Calculated properties

CoCuF6Ni [P42nm, no. 102] was studied in PBE+U, where its largest spin moment on one atom equals 2.780 μB. Ba2O6RuZr [Fm-3m, no. 225] (on the lattice of Ba2TiRuO6) was studied in HSE06, where its largest spin moment on one atom equals 1.135 μB. CdCl4Ni [C2/m, no. 12] (-2.4% uniaxial strain along [010]) was studied in r2SCAN+rVV10, where its largest spin moment on one atom equals 1.619 μB. Within HSE06, Co2O8TiW [Amm2, no. 38] (remark: not the ground state) is found to have a largest spin moment on one atom of 2.956 μB. Within HSE06, MoTe4V [P-6m2, no. 187] is found to have a largest spin moment on one atom of 1.441 μB. Within PBE+U, LaCrTeO6 [P-31c] is found to have a largest spin moment on one atom of 2.920 μB. O6RuSr2Zr [I4/m, no. 87] (-4.5% biaxial strain in the (001) plane) was studied in HSE06 (remark: doubtful: the run may have ended in a false, metastable or unconverged electronic or spin state), where its largest spin moment on one atom equals 1.502 μB. MnPSe3 [C2/m, no. 12] was studied in r²SCAN, where its largest spin moment on one atom equals 4.346 μB. As measured, MnPSe3 (R-3) has an ordered moment of 3.6 μB (for Mn, 1.5 K, neutron powder diffraction). Within PBE+U, Ag5FeO4 [Aea2, no. 41] is found to have a largest spin moment on one atom of 4.170 μB. A sheet of Br3Ti was studied in HSE06, where its largest spin moment on one atom equals 0.923 μB. Within PBEsol, a sheet of CdCl4Mn (-2% uniaxial strain in its plane, at right angles to a shortest lattice vector) is found to have a largest spin moment on one atom of 4.323 μB, an energy relative to the unstrained cell of 1.850 meV/atom and a uniaxial stress, positive in tension of -0.599 N/m. CoEuGa2Mn2 [P6/mmm, no. 191] was studied in PBE+U, where its largest spin moment on one atom equals 6.770 μB. Within HSE06, WTa5Cr2N8 [C2/m] is found to have a largest spin moment on one atom of 2.022 μB. Within r²SCAN, rhombohedral BiFeO3 is found to have a largest spin moment on one atom of 3.944 μB. In the lab, it shows an ordered moment of 3.9 μB (for Fe, give or take 0.2, including the spin that spreads onto neighbouring oxygen, at 5 K, by inelastic neutron scattering, on a single crystal). Within PBE, LuCo4Sn2 [P42/mnm] is found to have a largest spin moment on one atom of 1.370 μB. Within PBE, Cr3Si6V7 [P-62m, no. 189] is found to have a largest spin moment on one atom of 1.800 μB. Within r²SCAN, ClOPr [P4/nmm, no. 129] (+3% biaxial strain in the (001) plane) is found to have a largest spin moment on one atom of 1.849 μB. A15 CoV3 (on the lattice of V3Rh) was studied in PBE, where its largest spin moment on one atom equals 0.001 μB. MoSeTe3V [P3m1, no. 156] (on the lattice of WMoSeTe3) was studied in LDA, where its largest spin moment on one atom equals 0.594 μB. Within HSE06, Ba2O6RuSn [P4/mmm, no. 123] (+2% uniaxial strain along [100]) is found to have a largest spin moment on one atom of 1.479 μB. Within PBE, EuBi2O4Br [P4/mmm] (+2.4% biaxial strain in the (001) plane) is found to have a largest spin moment on one atom of 6.018 μB, an energy relative to the unstrained cell of 12.04 meV/atom and a mean in-plane stress, positive in tension of 4.428 GPa. Within PBEsol, FeAlO3 [R32] (at 6 GPa) is found to have a largest spin moment on one atom of 3.305 μB. Within PBE, Co7Fe8Ni [P4/mmm, no. 123] (at 9 GPa) is found to have a largest spin moment on one atom of 2.762 μB. Within PBE+U, Ge2MgNi2O8 [P-3c1, no. 165] is found to have a largest spin moment on one atom of 2.100 μB. Within r²SCAN, AlCu3O8V3 [C2/m, no. 12] is found to have a largest spin moment on one atom of 1.840 μB. beta-quartz-type FeO4P was studied in PBEsol (remark: not the ground state), where its largest spin moment on one atom equals 3.955 μB and its energy relative to the P3121 structure equals 11.93 meV/atom. Experiment gives FeO4P (Pnma) an ordered moment of 4.15 μB (for Fe, at 2 K, by neutron diffraction, on a powder). Within PBE, CsCl-type CoFe is found to have a largest spin moment on one atom of 2.769 μB, a Drude plasma energy (mean over directions) of 6.404 eV, a resistivity times mean free path, ρλ (mean over directions) of 7.532 10⁻¹⁶ Ω m², a Poisson's ratio (Hill average) of 0.293, a longitudinal speed of sound in a polycrystal of 6.155 km/s and a transverse speed of sound in a polycrystal of 3.333 km/s. In the lab, CoFe (Pm-3m) shows an ordered moment of 2.9 μB (for Fe, ordered alloy, neutron diffraction and magnetometer). Cl4NiPb [C2/m, no. 12] was studied in rev-vdW-DF2, where its largest spin moment on one atom equals 1.441 μB. Within PBE, eta-CCo2W4 is found to have a largest spin moment on one atom of 0.000 μB. Within LAK, LaO6RuSr2 [R-3, no. 148] (+3% biaxial strain in the (11-20) plane) is found to have a largest spin moment on one atom of 2.135 μB. CoF16Mg3Sr4 [Cm, no. 8] was studied in PBE+U, where its largest spin moment on one atom equals 2.800 μB. MnN2Sn [C2/m, no. 12] (+2.4% biaxial strain in the (010) plane) was studied in r²SCAN, where its largest spin moment on one atom equals 4.450 μB.